Computed values

* monoclinic ordered Mg0.375Zn0.625O (Cm), aluminum substitutional on zinc (Al_Zn) (site 2 of 4), 1 in 10: GGA-PBE calculated widest gap near the Fermi level 1.531 eV, calculated gap between filled and empty levels 0.000 eV
* tetragonal Li4Na2HgPb (P4/mmm): r²SCAN density 4.826 g/cm³, mean distance to the nearest neighbour 2.979 Å, mean distance from Pb to its 8 nearest neighbours 2.961 Å, mean distance from Hg to its 8 nearest neighbours 3.034 Å
* tetragonal NiPb3P4 (I-42m): MACE-MPA-0 (machine-learned potential) elastic constant C44 6.85 GPa
* BiAs (bismuth arsenide), (100) film, about 11 Å thick, with P for the outermost As: GGA-PBEsol density of states within about 0.2 eV of the Fermi level 0.182 states/eV per atom
* tetragonal HgInAlTe4 (I-4), neutral aluminum-on-indium antisite (Al_In), 35-atom cell, from the pure elements: PBE+D3(BJ) defect formation energy -0.20 eV
* trigonal TiWAlC (P-3m1): PET-OMat-S (machine-learned potential) elastic constant C44 118.2 GPa, Poisson's ratio (Hill average) 0.221
* orthorhombic ordered Li3Sb0.5As0.5 (Amm2): r²SCAN hole mass (harmonic mean over directions) 0.482 m_e
* monoclinic ordered Ga0.4Al0.6P0.4As0.6 (Cm): LDA calculated smallest direct gap 1.736 eV
* CoPd, (11-20) film, about 8 Å thick, with Pt for the outermost Pd: GGA-PBEsol net moment 1.14 μB/atom
* monoclinic NbWGe2Si2 (010) (Cm), 4.9 Å film: r2SCAN+rVV10 (remark: doubtful: it includes the strain energy of another functional's geometry) surface energy 2.40 J/m2
* hexagonal BN (boron nitride) (P-6m2), sheet, 2 layers: PW91 calculated band gap 4.47 eV; vs measured: BN (P-6m2): optical gap 5.83 eV (film, 1 layer, UV-vis absorption)
* NbWMoSi6 (Fmm2), neutral Si vacancy (next to 3 Mo, 1 Nb, 5 Si and 1 W), 27-atom cell: GGA-PBE density of states within about 0.4 eV of the Fermi level 0.380 states/eV per atom
* orthorhombic W3GeSi5 (Fmm2), arsenic substitutional on silicon (As_Si) (next to 3 Ge, 2 Si and 5 W), 1 in 15: GGA-PBEsol lattice constant a 4.565 Å, lattice constant b 13.70 Å, lattice constant c 7.908 Å, mean distance from the doped site to its 10 nearest neighbours 2.660 Å, change in volume per atom 0.904 %
* CdPbO2 (P4mm): r²SCAN hole mass (harmonic mean over directions) 0.969 m_e
* alpha-CsCl (Pm-3m), Se substituting for Cl, 1 in 16: GGA-PBE lattice constant a 4.225 Å, mean distance from the doped site to its 8 nearest neighbours 3.719 Å, change in volume per atom 1.235 %
* alpha-LiFeO2-type lithium indium oxide (001), 7.0 Å film: GGA-PBE ionization energy 5.27 eV
* orthorhombic ordered Sc0.5In0.5N (Pmmn), neutral nitrogen monovacancy (V_N) (next to 4 In and 2 Sc), 32-atom cell: GGA-PBE calculated widest gap near the Fermi level 1.057 eV, calculated gap between filled and empty levels 0.000 eV
* cubic MgO (magnesium oxide) (Pm-3n): GGA-PBE energy of formation -2.60 eV/atom; vs measured: MgO (Fm-3m): formation enthalpy -601.6 kJ/mol (298 K, microcrystal)
* cubic AcH2 (actinium dihydride) (Fm-3m), (111) face, 6.7 Å film: LDA+SOC calculated band gap 0.00 eV
* ordered GeSe0.75S0.25, sheet: LDA energy of mixing from GeSe and GeS as such sheets 3.666 meV/atom
* rhombohedral Bi2Te3 (bismuth telluride) (R-3m), sheet, 1 layer: SevenNet-0+D3(BJ) (machine-learned potential) cleavage energy 0.42 J/m2
* rhombohedral GaAlO3 (R3), neutral gallium monovacancy (V_Ga) (6-fold site), 40-atom cell: GGA-PBEsol mean outward shift of the defect site's first shell of neighbours 0.104 Å, largest shift of a host atom 0.534 Å
* Sr2HfSnO6 (I4/m), neutral Sr vacancy, 30-atom cell, from the pure elements: GGA-PBE (remark: doubtful: it includes the strain energy of another functional's geometry) defect formation energy 8.74 eV
* monoclinic ZrMoS4 (Cm): GGA-PBE (remark: doubtful: it includes the strain energy of another functional's geometry) energy of formation -1.09 eV/atom